## trigonal Li3LaBi2 [P-3m1, #164]
optB88-vdW results
volume: 25 Å³ per atom
experiment: volume 24.06 Å³/atom (200 K, diffraction)

## rhombohedral In5N4P [R3m, #160], at 5 GPa
r2SCAN meta-GGA results
volume: 17 Å³ per atom